Calculated properties

CdEr$_2$S$_4$ (space group Fd$\bar{3}$m) | RPBE | formation energy from the elements: -1.65 eV per atom
L12 Rh$_3$Nb | hybrid DFT (HSE06) | volume: 14.2 Å^3/atom; vs experiment: volume 14.43 Å³/atom (diffraction)
CoLaGe$_3$ (space group I4mm) | B3LYP | net spin moment: 0.00 μ_B/atom
TaTlS$_3$ (space group Pnma) | vdW-DF3-opt2 | length of lattice vector a: 9.196 Å | lattice constant b: 3.494 Å | lattice parameter c: 14.248 Å; vs experiment: a = 9.228, b = 3.503, c = 14.209 Å (diffraction, on the paper's own axes)